DFT results

PBE0@PBE gives HfSn2GeO8 (Pmmm) ((100) in-plane biaxial strain of +0.8%) a computed direct band gap of 3.677 eV. r²SCAN gives CoAgZn2 (P4/mmm) ((001) in-plane biaxial strain of +1%) a computed energy gap of 0.00 eV. WC predicts that wurtzite AlSb (+3% shear deformation between [1-100] and [0001]) has a computed direct band gap of 0.882 eV. Experiment gives unstrained AlSb (F-43m) a smallest direct gap of 2.22 eV. GGA-PBE predicts that AuTe2Cl (Cmcm) has an a of 4.116 Å, a lattice parameter b of 12.54 Å, a lattice constant c of 8.774 Å, a ρ_calc of 7.152 g/cm³, a ⟨d_NN⟩ of 2.848 Å and a shortest bond length from Te to its first coordination sphere of 2.717 Å. Measurements on it find a = 4.02, b = 11.867, c = 8.773 Å (diffraction, on the paper's own axes). GLLB-SC gives a sheet of SbInSe2Te (+1% biaxial strain in its plane) a computed energy gap of 0.62 eV. PET-OMat-S (machine-learned potential) predicts that MnHg2Te3 (Cm) has a V/N of 35.1 Å3/atom. GGA-PBE gives Ag2Sn3 (P-3m1) (remark: without LO-TO splitting) an ω_max(Γ) of 121 1/cm. GGA-PBEsol gives Ni6SbTe2 (I4mm) a near-Fermi-level density of states (DOS, window half-width ≈ 0.2 eV) of 0.705 states/eV per atom. GGA-PBEsol predicts that Ga5Sb4Bi (Cm) has a formation energy from the elements of -0.07 eV atom⁻¹. WC gives V2MoRu (Fm-3m) (under 3 GPa) (remark: doubtful) an average v_F of 3.116 10⁵ m/s. PBE+D3(BJ) predicts that CdSiN2 (R3m) has an elastic stiffness c44 of 48.14 GPa. LDA predicts that Pb2CdI6 (P3m1) has a computed energy gap of 1.77 eV.